First-principles data

SnO in Pmn21, -0.5% biaxial strain in the (100) plane by r2SCAN+D3(BJ) (remark: doubtful) -> cell length b 5.713 Å, length of lattice vector c 4.025 Å
CeCu₂BiO₂Se₂ in P4mm by GGA-PBEsol -> mean atomic volume 16.8 A^3/atom
Sc₂AlCo₃ in R3̄m, at the lattice parameters of Sc₂FeCo₃ by r2SCAN meta-GGA -> bulk elastic modulus 152 GPa
orthorhombic monostrontium ruthenate by r2SCAN meta-GGA -> unit cell dimension a 5.527 Å, cell length b 7.851 Å, length of lattice vector c 5.567 Å, mass per unit volume 6.508 g/cm^3, mean NN distance 2.086 Å, minimum first-shell distance around O 1.986 Å [expt.: a = 5.53, b = 5.57, c = 7.85 Å (orthorhombic GdFeO3-type perovskite, 300 K, Pbnm setting, on the paper's own axes), density = 6.484 g/cm³ (orthorhombic)]
Mg2SnO4 in C2/m by GGA-PBEsol -> CBM effective mass 0.29 m₀
In₃B₄N₆As in R3m by r2SCAN meta-GGA -> mass per unit volume 5.819 g/cm^3, mean NN distance 1.712 Å, unit cell dimension a 3.144 Å, length of lattice vector c 54.68 Å, average distance from the In site to the atoms in its nearest-neighbour shell 2.086 Å
Pt₅NiPdSi₂ in I4̄m2 by PET-OMat-S (machine-learned potential) -> mean atomic volume 16.2 A^3/atom
Pd₁₂AuPb₃ in P4/mmm by WC -> mean density of states in a window of roughly ±0.4 eV centred on EF 0.770 states/eV per atom
PuGa₂ in P6/mmm by HSE06 hybrid DFT (remark: doubtful: it relaxed to a cell whose proportions differ from the given one's by over 8%) -> mean density of states in a window of roughly ±0.2 eV centred on EF 0.480 states/eV per atom, near-EF spin polarization -1.51 %, maximum local spin moment 5.074 μ_B
SrCaFeSnO₆ in F4̄3m by AM05 -> net magnetic moment μ 0.36 μ_B/atom
YRuIr in Imma, -3.6% biaxial strain in the (001) plane by MS-PBEl -> calculated band-gap energy 0.00 eV
Ag₂SnCl₆ in R3̄ by PET-MAD-S 1.6+D3(BJ) (machine-learned potential) -> mean atomic volume 24.3 A^3/atom